crystal & symmetry & system & method & calculated smallest valence-to-conduction band gap at the same k-point [eV] & experiment \\
\hline
cristobalite-type GeO2 & P41212 & - & r2SCAN meta-GGA & 4.198 & GeO2 (rutile, P42/mnm): band gap 4.68 eV (10 K, optical absorption) \\
CaLaAuSSe2 & Cmcm & at 4 GPa & WC & 1.218 & - \\
Ba2CdP2 & Cmc21 & - & SCAN0 & 2.143 & - \\
CdSe & I-43m & - & DFT (PBEsol) & 1.021 & CdSe (hexagonal, P63mc): band gap 1.74 eV \\